DFT results

| compound | space group | case | lab value | theory | volume [Å³ per atom] |
|---|---|---|---|---|---|
| C10H4N2S2 | P21/c, #14 | +1% biaxial strain parallel to (010) | unstrained C10H4N2S2 (P21/c): volume = 12.86 Å³/atom (293 K, diffraction) | r2SCAN+D3(BJ) | 12.3 |
| Cs4Au2PBi | Amm2, #38 | - | - | HSE06 | 40.6 |
| Ru4CoPt3Al8 | I4/mmm, #139 | - | - | PET-OMat-S (machine-learned potential) | 13.6 |
| PtCd3 | I4/mmm, #139 | - | - | OFR2 | 18.1 |
| Y3PdMg2 | P4/mmm, #123 | - | - | r2SCAN | 25.3 |
| Fe3Sn2 | R-3m, #166 | - | - | MACE-MPA-0 (machine-learned potential) | 16.3 |
| NbNi2Al8 | Immm | +1.5% biaxial strain in the (100) plane | - | r2SCAN+rVV10 | 14.9 |
| yuanjiangite (AuSn) | - | -1% biaxial strain parallel to (0001) | unstrained AuSn (P63/mmc): volume = 22.35 Å³/atom (diffraction) | AM05 | 22.5 |
| Sc3TiN4 | P2/c, #13 | - | - | r2SCAN | 10.9 |
| beta-Al2TiO5 | - | - | - | SCAN+rVV10 | 10.1 |
| CaRu2S5O | Cm, #8 | -2% [100] uniaxial strain | - | r2SCAN | 16.6 |
| TaNi2Zn3 | P4/mmm, #123 | - | - | r2SCAN+rVV10 | 12.8 |